First-principles data

orthorhombic HfZrGe2O8 (space group Cmm2) was studied in MACE-MPA-0+D3(BJ) (machine-learned potential), where its G_Hill equals 96.14 GPa and its Young's modulus E in the Hill approximation equals 247.3 GPa.

Within DFT (PBEsol), t-hafnium dioxide is found to have a G_Hill of 69.59 GPa, a Young's modulus E in the Hill approximation of 187.2 GPa and a total energy with respect to the Pca21 structure of 25.10 meV atom⁻¹. In experiments on HfO2 (P21/c), the shear modulus is 109.2 GPa (powder, sonic resonance at room temperature). In experiments on HfO2 (phase not stated), the Young's modulus is 220 GPa.

Within MACE-MPA-0 (machine-learned potential), monoclinic GaCu2InO4 (space group C2/m) is found to have a G_Hill of 44.05 GPa, a Young's modulus E in the Hill approximation of 118.4 GPa, a Poisson's ratio (Voigt–Reuss–Hill average) of 0.344, an isotropic aggregate V_P of 5.533 km/s, a polycrystalline transverse sound velocity of 2.701 km/s and a θ_D from elastic constants of 385.1 K.

fcc cobalt metal was studied in DFT (PBEsol) (remark: doubtful), where its G_Hill equals 120.4 GPa, its Young's modulus E in the Hill approximation equals 311.7 GPa, its elastic tensor component C11 equals 347.7 GPa, its elastic tensor component C12 equals 205.6 GPa, its elastic tensor component C44 equals 171.3 GPa and its Poisson's ratio (Voigt–Reuss–Hill average) equals 0.295. As measured, it has a Young's modulus of 199.7 GPa (β (fcc), 298 K), a C11 of 225 GPa (298 K), a C12 of 160 GPa (298 K), a C44 of 92 GPa (298 K) and a Poisson's ratio of 0.337 (β (fcc), 298 K). As measured, Co (P63/mmc) has a shear modulus of 75 GPa.

Within MACE-MPA-0 (machine-learned potential), MoOs2Al (space group Fm-3m) is found to have a G_Hill of 89.50 GPa, a Young's modulus E in the Hill approximation of 248.1 GPa, an elastic tensor component C11 of 437.1 GPa, an elastic tensor component C12 of 326.8 GPa, an elastic tensor component C44 of 123.8 GPa and a Poisson's ratio (Voigt–Reuss–Hill average) of 0.386.

Within DFT (PBE), Sc3InN4 (space group Pm-3m) is found to have a G_Hill of 130.4 GPa, a Young's modulus E in the Hill approximation of 318.0 GPa, an elastic tensor component C11 of 334.3 GPa, an elastic tensor component C12 of 115.8 GPa and an elastic tensor component C44 of 146.8 GPa.

rhombohedral PbSn3S4 (space group R-3m) was studied in DFT (PBE), where its G_Hill equals 31.86 GPa, its Young's modulus E in the Hill approximation equals 79.72 GPa, its elastic tensor component C11 equals 93.50 GPa, its elastic tensor component C12 equals 27.54 GPa, its elastic tensor component C13 equals 39.21 GPa and its elastic tensor component C33 equals 81.76 GPa.

Within SevenNet-l3i5 (machine-learned potential), rhombohedral ZrSi7C8 (space group R3m) is found to have a G_Hill of 55.13 GPa, a Young's modulus E in the Hill approximation of 150.5 GPa, an elastic tensor component C11 of 348.2 GPa, an elastic tensor component C12 of 121.4 GPa, an elastic tensor component C13 of 81.29 GPa and an elastic tensor component C33 of 408.0 GPa.

tetragonal HfWO4 (space group P4/mmm) was studied in SevenNet-0 (machine-learned potential), where its G_Hill equals 75.45 GPa, its Young's modulus E in the Hill approximation equals 201.1 GPa, its Poisson's ratio (Voigt–Reuss–Hill average) equals 0.333, its isotropic aggregate V_P equals 5.277 km/s, its polycrystalline transverse sound velocity equals 2.642 km/s and its θ_D from elastic constants equals 397.8 K.

BiSb (space group P63/mmc) was studied in PBE+D3(BJ), where its G_Hill equals 18.89 GPa, its Young's modulus E in the Hill approximation equals 50.66 GPa and its total energy with respect to the R3m structure equals 94.47 meV atom⁻¹.

InGaN2 (space group P-4m2) was studied in rev-vdW-DF2, where its G_Hill equals 69.15 GPa, its Young's modulus E in the Hill approximation equals 178.9 GPa, its elastic tensor component C11 equals 257.3 GPa, its elastic tensor component C12 equals 56.49 GPa, its elastic tensor component C13 equals 117.6 GPa and its elastic tensor component C33 equals 201.2 GPa.

Ga3Sb2As (space group Imm2) was studied in PBE+D3(BJ) (remark: doubtful), where its G_Hill equals 33.48 GPa, its Young's modulus E in the Hill approximation equals 83.49 GPa, its Poisson's ratio (Voigt–Reuss–Hill average) equals 0.247, its empirically predicted hardness H_V equals 5.056 GPa, its isotropic aggregate V_P equals 4.294 km/s and its polycrystalline transverse sound velocity equals 2.490 km/s.

monoclinic ordered In0.75Sc0.25N (space group Pm) was studied in PET-OMat-S (machine-learned potential), where its G_Hill equals 52.32 GPa, its Young's modulus E in the Hill approximation equals 137.5 GPa, its Poisson's ratio (Voigt–Reuss–Hill average) equals 0.314, its isotropic aggregate V_P equals 5.725 km/s, its polycrystalline transverse sound velocity equals 2.982 km/s and its θ_D from elastic constants equals 396.6 K.

Within SevenNet-l3i5+D3(BJ) (machine-learned potential), rhombohedral AgLiTaNbO6 (space group R3) is found to have a G_Hill of 23.89 GPa, a Young's modulus E in the Hill approximation of 65.54 GPa, an elastic tensor component C11 of 201.2 GPa, an elastic tensor component C12 of 125.2 GPa, an elastic tensor component C13 of 38.25 GPa and an elastic tensor component C33 of 83.34 GPa.

Within vdW-DF-C09, tetragonal aluminum orthoarsenate (AlAsO4) (space group I-4) is found to have a G_Hill of 12.79 GPa, a Young's modulus E in the Hill approximation of 32.82 GPa, an elastic tensor component C11 of 47.42 GPa, an elastic tensor component C12 of -0.17 GPa and an elastic tensor component C13 of 26.42 GPa.

Mg3Cd2Zn3O8 (space group P3m1) was studied in MACE-MPA-0 (machine-learned potential), where its G_Hill equals 33.53 GPa, its Young's modulus E in the Hill approximation equals 90.89 GPa, its elastic tensor component C11 equals 148.9 GPa, its elastic tensor component C12 equals 81.24 GPa, its elastic tensor component C13 equals 76.19 GPa and its elastic tensor component C33 equals 179.8 GPa.

Within PET-OMAD-S (machine-learned potential), tetragonal Pt2NI (space group P-4m2) (remark: doubtful: it relaxed to a cell whose proportions differ from the given one's by over 8%) is found to have a G_Hill of 10.25 GPa, a Young's modulus E in the Hill approximation of 29.75 GPa, an elastic tensor component C11 of 114.6 GPa, an elastic tensor component C12 of 77.25 GPa, an elastic tensor component C13 of 115.7 GPa and an elastic tensor component C33 of 189.9 GPa.

CrSi2 (space group I4/mmm) was studied in DFT (PBE), where its G_Hill equals 170.9 GPa, its Young's modulus E in the Hill approximation equals 396.9 GPa, its total energy with respect to the P6422 structure equals -12.85 meV atom⁻¹, its Poisson's ratio (Voigt–Reuss–Hill average) equals 0.161, its isotropic aggregate V_P equals 9.173 km/s and its polycrystalline transverse sound velocity equals 5.829 km/s. As measured, CrSi2 (P6222) has a shear modulus of 153.3 GPa (single crystal), a Young's modulus of 354.6 GPa (single crystal) and a Poisson's ratio of 0.18.

monoclinic NbMoTiVO8 (space group Cm) was studied in MACE-MPA-0 (machine-learned potential), where its G_Hill equals 40.88 GPa and its Young's modulus E in the Hill approximation equals 112.0 GPa.

FePdB2 (space group Amm2) was studied in PET-OMat-S (machine-learned potential), where its G_Hill equals 89.29 GPa and its Young's modulus E in the Hill approximation equals 236.1 GPa.

Within MACE-MPA-0 (machine-learned potential), orthorhombic HfZrNb2N4 (space group Pmm2) is found to have a G_Hill of 161.7 GPa, a Young's modulus E in the Hill approximation of 413.0 GPa, a Poisson's ratio (Voigt–Reuss–Hill average) of 0.278, an isotropic aggregate V_P of 7.490 km/s, a polycrystalline transverse sound velocity of 4.156 km/s and a θ_D from elastic constants of 613.4 K.

monoclinic TiMoGe2Si2 (space group C2) was studied in PET-OMAD-S (machine-learned potential), where its G_Hill equals 104.8 GPa and its Young's modulus E in the Hill approximation equals 256.1 GPa.

Within CHGNet 0.3.0 (machine-learned potential), nickel (Ni) is found to have a G_Hill of 68.72 GPa, a Young's modulus E in the Hill approximation of 186.4 GPa, an elastic tensor component C11 of 268.6 GPa, an elastic tensor component C12 of 189.8 GPa, an elastic tensor component C44 of 99.70 GPa and a Poisson's ratio (Voigt–Reuss–Hill average) of 0.356. When it is measured, the shear modulus is 76 GPa (typical value), the Young's modulus is 207 GPa, the C11 is 248.1 GPa (single crystal, 300 K), the C12 is 150 GPa (fcc, single crystal), the C44 is 125 GPa (cubic, single crystal, 298 K) and the Poisson's ratio is 0.31 (293 K).

Within r2SCAN meta-GGA, rock-salt SnTe (space group Fm-3m) is found to have a G_Hill of 30.82 GPa, a Young's modulus E in the Hill approximation of 75.02 GPa, an elastic tensor component C11 of 126.7 GPa, an elastic tensor component C12 of 2.93 GPa, an elastic tensor component C44 of 18.54 GPa and a Poisson's ratio (Voigt–Reuss–Hill average) of 0.217. Measurements on it find a shear modulus of 20.8 GPa (isotropic average of measured elastic constants), a Young's modulus of 51.2 GPa (ultrasonic pulse echo), a C11 of 109.3 GPa (298 K), a C12 of 7.5 GPa (298 K), a C44 of 9.7 GPa (single crystal) and a Poisson's ratio of 0.267 (isotropic average of measured elastic constants).